Task: estimate the PBEsol result for ZnHfO₃ (R3̄) (remark: without LO-TO splitting).
Answer: maximum zone-center phonon frequency (no LO-TO splitting) 661 cm^-1

Task: estimate the MACE-MPA-0 (machine-learned potential) result for CsGeO₆Br (P312) (remark: without LO-TO splitting).
Answer: maximum zone-center phonon frequency (no LO-TO splitting) 653 cm^-1

Q: What does SevenNet-0 (machine-learned potential) give for KNaCu2C4 (P4/mmm) (remark: without LO-TO splitting)?
A: The maximum zone-center phonon frequency (no LO-TO splitting) is 1936 cm^-1.

Task: estimate the SevenNet-0 (machine-learned potential) result for Ga6N4PAs (P3m1) (remark: doubtful: it relaxed to a cell whose proportions differ from the given one's by over 8%; without LO-TO splitting).
Answer: maximum zone-center phonon frequency (no LO-TO splitting) 598 cm^-1

Q: What does rigid-ion Morse (force field) give for ZrGeO₄ (Cmmm) (remark: without LO-TO splitting)?
A: The maximum zone-center phonon frequency (no LO-TO splitting) is 956 cm^-1.
Experiment gives ZrGeO4 (I41/a) a highest zone-centre phonon of 802 cm⁻¹ (powder, Raman spectroscopy).

Task: estimate the PET-OMat-S (machine-learned potential) result for PdTe (Fm3̄m) (+1.5% biaxial strain in the (001) plane, other dimensions held) (remark: without LO-TO splitting).
Answer: maximum zone-center phonon frequency (no LO-TO splitting) 128 cm^-1

Task: estimate the PBEsol result for YRu₂AsP (I4mm) (remark: without LO-TO splitting).
Answer: maximum zone-center phonon frequency (no LO-TO splitting) 390 cm^-1

Q: What does Stillinger-Weber (force field) give for ordered Hg₀.₂₅Zn₀.₇₅Se (P4̄m2) (remark: without LO-TO splitting)?
A: The maximum zone-center phonon frequency (no LO-TO splitting) is 329 cm^-1.

Task: estimate the PET-MAD-S 1.6+D3(BJ) (machine-learned potential) result for Sc₂In₂Sb₃F₃ (C2) (remark: without LO-TO splitting).
Answer: maximum zone-center phonon frequency (no LO-TO splitting) 410 cm^-1

Task: estimate the PET-MAD-S 1.6 (machine-learned potential) result for BaSCl (C2/m) (remark: without LO-TO splitting).
Answer: maximum zone-center phonon frequency (no LO-TO splitting) 458 cm^-1

Q: What does MACE-MPA-0 (machine-learned potential) give for Mn₁₄CrCo (P4/mmm) (remark: without LO-TO splitting)?
A: The maximum zone-center phonon frequency (no LO-TO splitting) is 189 cm^-1.

Task: estimate the MACE-MPA-0 (machine-learned potential) result for Co₃CuAl₂ (P3m1) (remark: without LO-TO splitting).
Answer: maximum zone-center phonon frequency (no LO-TO splitting) 296 cm^-1